crystal & symmetry & system & theory & result & experiment \\
\hline
monoclinic Sr₂SnS₄ & No. 11 & - & hybrid DFT (HSE06) & calculated smallest direct gap 3.220 eV; hole mass (harmonic mean over directions) 0.700 m_e & - \\
zircon-type scandium arsenate & No. 141 & - & LAK & calculated smallest direct gap 4.905 eV & - \\
Ba3V2O8 & R-3m & - & DD-r2SCANH & calculated smallest direct gap 6.835 eV & optical gap = 3.57 eV (powder, diffuse reflectance edge) \\
trigonal MgBe₅S₂Te₄ & No. 156 & uniaxially strained by -1.5% along [0001] & MVS & calculated smallest direct gap 2.015 eV & - \\